Calculations on Y2W2Se9 [#2] with hybrid DFT (HSE06) yield a calculated energy gap of 0.6 eV. With r²SCAN+SOC, we obtain for Y2Ag3Pt3P2 [#42] a formation enthalpy of -0.7 eV/atom. Calculations on TiRu5Si4 [#123] with BEEF-vdW yield a N(E) within ~0.2 eV of E_F of 0.288 states/eV per atom. Calculations on BaSc3Al8 [#156] with HISS+SOC yield a N(E) within ~0.4 eV of E_F of 0.453 states/eV per atom. Calculations on KYSSe [#160] with LMBJ yield a m_e* of 0.72 m_e. Calculations on ZnAs2Te [#160] with r²SCAN+D3(BJ) yield a harmonic mean of the directional hole effective masses of 0.259 m_e. Calculations on Ga7NP6 [R3m] with PBE0-1/3 yield a calculated minimum direct band gap of 1.511 eV. Calculations on CsRb2Bi3Te2SSe3 [Cm] with DD-RSH-CAM yield a calculated energy gap of 1.7 eV. With TPSS, we obtain for GaAl2As3 [#157] (remark: doubtful: it includes the strain energy of another functional's geometry) a formation enthalpy of -0.4 eV/atom. Calculations on WMnAl [#107] (on the lattice of CrMnAl) with TM yield a N(E) within ~0.2 eV of E_F of 0.416 states/eV per atom and a mean magnitude of the group velocity on the Fermi surface of 3.710 10⁵ m/s. With DFT (PBEsol), we obtain for Ag2GeSSe2 [#36] a N(E) within ~0.4 eV of E_F of 0.110 states/eV per atom, an isotropic shear modulus μ (Hill approximation) of 14.85 GPa, a VRH-averaged elastic modulus E of 40.81 GPa, a Hill-averaged Poisson ratio of 0.374, a v_L (polycrystal) of 3.629 km/s and a polycrystalline transverse sound velocity of 1.627 km/s. Calculations on Y3Zn2Ga [#123] with rev-vdW-DF2 yield a N(E) within ~0.2 eV of E_F of 0.904 states/eV per atom. Calculations on CuNi4AlP [#123] with DFT (r2SCAN) yield a resistivity ρ at 300 K of 10 μΩ·cm. Calculations on TiOs2Pb [#225] with RPA@r²SCAN yield a formation enthalpy of 0.1 eV/atom. With BEEF-vdW, we obtain for CaCo2SiPb [#107] an atomic volume of 19 Å³ per atom. With SCAN, we obtain for L12 YTl3 an atomic volume of 26 Å³ per atom. As measured, it has a volume of 25.63 Å³/atom (diffraction). With DFT (r2SCAN), we obtain for BeMg2ZnSeTe3 [#38] (remark: without LO-TO splitting) a highest-frequency Γ mode without LO–TO splitting of 442 cm-1. With hybrid DFT (HSE06), we obtain for Mg6CdO7 [#139] a calculated minimum direct band gap of 4.644 eV. With revTPSS, we obtain for Cu4SSeTe2 [#156] a N(E) within ~0.2 eV of E_F of 0.728 states/eV per atom. With r²SCAN+SOC, we obtain for Tl2SCl4IBr [#107] a calculated energy gap of 1.3 eV. Calculations on Al2Se5 [#12] (-1% uniaxial strain along [010]) with r²SCAN+rVV10 yield an atomic volume of 25 Å³ per atom. With DFT (PBEsol), we obtain for MgYScNi2 [I-4m2] (on the lattice of MgYScPt2) a N(E) within ~0.2 eV of E_F of 0.896 states/eV per atom. Calculations on Cu2HgGeSe3Te [Cm] with DFT (LDA) yield an atomic volume of 24 Å³ per atom. With hybrid DFT (HSE06), we obtain for HgIn4Sb4S [#160] a calculated energy gap of 0.2 eV. Calculations on K2SeO3 [P-3m1] with r²SCAN+D3(BJ) yield a formation enthalpy of -1.6 eV/atom. Measurements on K2SeO3 (phase not stated) find a formation enthalpy of -1.692 eV/atom (298 K). With SevenNet-0 (machine-learned potential), we obtain for chalcopyrite MgSiP2 [I-42d] (+2% uniaxial strain along [110]) an energy difference ΔE with respect to the unstrained lattice of 1.759 meV/atom and a uniaxial stress (tension positive) of 1.331 GPa. With BEEF-vdW, we obtain for PbCdSn2Se4 [#10] (-0.8% biaxial strain in the (001) plane) an atomic volume of 28 Å³ per atom. Calculations on HfZrRu2P2 [#115] with SCAN+rVV10 yield a formation enthalpy of -0.7 eV/atom. With HSE06+D3(BJ), we obtain for MgBiSbF8 [Cm] a calculated energy gap of 5.8 eV. With DFT (PBEsol), we obtain for Cu2HgSnSe2Te2 [#42] (remark: without LO-TO splitting) a highest-frequency Γ mode without LO–TO splitting of 204 cm-1. Calculations on Nb2GaC [#160] with rev-vdW-DF2 yield a calculated energy gap of 0.0 eV. With SOGGA, we obtain for IrPtCu2Al4 [#156] a calculated energy gap of 0.0 eV.